Simulation summary

* Fe3MnGeTe2Br2 in P3m1: r²SCAN E_f -0.45 eV per atom
* KBC7 in Pm: r²SCAN mean specific surface energy of the Wulff polyhedron 0.58 J m⁻², Wulff area ratio A_{hkl}/A_total for the dominant form 82 %, flatness of the Wulff polyhedron 9.18, elongation of the equilibrium crystal habit 1.05, equilibrium crystal shape (ECS) sphericity Ψ 0.45
* H4Si3O4 in P21: r2SCAN+D4 density ρ 1.87 g/cc, E_hull (compound itself excluded from the hull) 37 meV/atom
* TaHfLaO6 in Pna21: r2SCAN+rVV10 mean specific surface energy of the Wulff polyhedron 1.44 J m⁻², flatness of the Wulff polyhedron 1.05
* MgAg2GeO4 in I-4: r²SCAN E_f -1.48 eV per atom
* Nb2Sb3S4 in P21/m: r2SCAN+D4 average volume per atom 23.1 A^3/atom
* Ti6Zr3SbO20 in P2: r²SCAN E_f -3.24 eV per atom
* Ti3LiNa2C3 in Cmcm: r²SCAN density ρ 2.52 g/cc, E_hull (compound itself excluded from the hull) 790 meV/atom, energy of cohesion 4.38 eV per atom
* Tl2Rh2O7 in Fd-3m, (111) surface: r²SCAN surface energy 1.12 J m⁻²
* Fe2O3 in Cmc21, (101) surface: r²SCAN (remark: may be polar) surface energy 0.98 J m⁻² [measured: Fe2O3 (haematite, R-3c): mean surface energy 1.357 J/m² (surface free energy in vacuo)]
* SrBa2Ge2O7(001) in I4/mmm: HSE06, with the vacuum from r2SCAN IP (HSE06, most stable facet) 3.75 eV, electron affinity χ calculated with HSE06 0.58 eV
* Zn5NaS5I in Pca21: r2SCAN+rVV10 net magnetic moment μ 0.00 μB/atom
* InScAg2S4 in I-4: r2SCAN+rVV10 net magnetic moment μ 0.00 μB/atom
* GaSrLiN2 in C2/m: r²SCAN average volume per atom 13.0 A^3/atom [measured: volume 13.00 Å³/atom (diffraction)]
* W8Cr7MnSr16O48 in I4/m: r2SCAN+U density ρ 6.89 g/cc, E_hull (compound itself excluded from the hull) 18 meV/atom, Fermi-level density of states 0.13 per eV per atom
* TaYN2(014) in Pnma: r²SCAN surface energy 2.01 J m⁻²
* TlIO3 in R3m: HSE06 computed band-gap energy 3.80 eV
* ScHf3P4 in Pm-3m, compare: mixture: PBEsol against the same mixture relaxed again PBEsol decomposition energy ΔE_decomp (compound minus competing-phase mixture) 37 meV/atom
* Ga2Mg3P4 in P-42m: r²SCAN average volume per atom 21.1 A^3/atom
* AlTaOs2 in Fm-3m: r²SCAN density ρ 16.49 g/cc, energy of cohesion 7.60 eV per atom, Fermi-level density of states 0.03 per eV per atom
* In2C3N6 in C2: r²SCAN average volume per atom 14.0 A^3/atom
* ordered AlSb0.5P0.5(102) in I-42d: r²SCAN surface energy 0.79 J m⁻²
* V19TiO20 in P-1: r2SCAN+U density ρ 5.46 g/cc, E_hull (compound itself excluded from the hull) 36 meV/atom
* Na2CaOsN4 in I-42m: r²SCAN density ρ 4.20 g/cc, energy of cohesion 4.31 eV per atom
* ordered NiGe0.5Si0.5 in Pmn21, hydrogen at an interstitial site: LDA single-atom hydrogen binding energy in the host -0.64 eV, ΔV on adding one H atom 3.1 Å³, change in total magnetization of the cell upon insertion of one H atom 0.00 μB
* CuPt-type In0.5Ga0.5As: the study of doping limits (r2SCAN+rVV10, against HSE06's band edges) p-type doping limit above the VBM -0.69 eV, n-type doping limit (E_CBM − E_F) -0.89 eV
* LaIr3B in P-6m2: PBEsol computed band-gap energy 0.00 eV
* InBO3 in C2: G0W0 from r2SCAN (with r2SCAN's spin-orbit coupling added) computed lowest direct G₀W₀ quasiparticle gap including SOC 5.43 eV, computed difference between the direct and fundamental band gaps (G0W0+SOC) 0.07 eV
* HgRb2H4 in Cmcm: r2SCANh computed band-gap energy 4.17 eV
* Ga6SbIO14F2 in C2/m: HSE06 strongest IR peak position in HSE06 526 cm^-1, maximum IR mode intensity calculated with HSE06 3123 km/mol per formula unit, ΣI_IR/V (all modes, HSE06) 63.69 km/mol per Å³, HSE06 intensity of the strongest IR band as a share of the total IR intensity 20 %, highest zone-centre vibrational wavenumber from HSE06, excluding the LO shift 823 cm^-1
* AcRhSi3 in C2/m, (001) surface: r²SCAN work function Φ 2.57 eV
* VCuO3 in Pnma: r²SCAN net magnetic moment μ 0.00 μB/atom